Simulation summary

According to DFT-r2SCAN, cubic Pt4Zn3Ge5 in P-43m has a mean atomic volume of 18 Å^3/atom. Measurements on BiSI (Pnma) find a volume of 29.62 Å³/atom (diffraction). At the r2SCAN+rVV10 level, demicheleite-(I) (BiSI) in Pnma shows a mean atomic volume of 31 Å^3/atom. According to DFT-HSE06, monoclinic SrCdSn2O6 in C2/m has a mean atomic volume of 16 Å^3/atom. According to DFT-r2SCAN, tetragonal RaGaBO4 in I-4 has a mean atomic volume of 14 Å^3/atom. According to r2SCAN+rVV10, LiYSe2 in R-3m (no spin) has a mean atomic volume of 23 Å^3/atom. According to DFT-PBE, tetragonal KAg2NbS4 in I-42m has a mean atomic volume of 26 Å^3/atom. At the DFT-r2SCAN level, hexagonal WReC in P63mc shows a mean atomic volume of 12 Å^3/atom. At the DFT-r2SCAN level, monoclinic AgPbMgF5 in C2/c shows a mean atomic volume of 13 Å^3/atom.